First-principles data

Task: estimate the HSE06@PBE result for orthorhombic NaBF4 (100) (10.2 Å thick film).
Answer: calculated direct band gap 10.23 eV

Task: estimate the HSE06 result for monoclinic Cu2CdGeSeTe3 (010) in Cm, No. 8 (12.8 Å thick film).
Answer: calculated direct band gap 1.180 eV

Q: What does HSE06 give for tetragonal AgCd2AlO4 (100) in I-42m, No. 121 (5.1 Å thick film)?
A: The calculated direct band gap is 2.070 eV.

Q: What does HISS+SOC give for trigonal MgCd2SSe2 in P3m1, No. 156?
A: The calculated direct band gap is 2.193 eV and the harmonic mean of the directional hole effective masses is 0.485 m_0.

Q: What does HSE06 give for the (11-20) surface of KAsSeO6 in P312 (9.7 Å film)?
A: The calculated direct band gap is 4.243 eV.

Q: What does HISS give for orthorhombic Cd4HgSSe4 (100) in Imm2, No. 44 (8.6 Å thick film)?
A: The calculated direct band gap is 2.347 eV.

Task: estimate the r2SCAN result for orthorhombic BeGeN2 in Pna21, No. 33.
Answer: calculated direct band gap 4.138 eV
When BeGeN2 (Pmc21) is measured, the band gap is 4.9 eV (powder, diffuse reflectance).

Q: What does BLYP give for the (010) surface of RbH2OF in Pnma (8.3 Å film)?
A: The calculated direct band gap is 4.951 eV.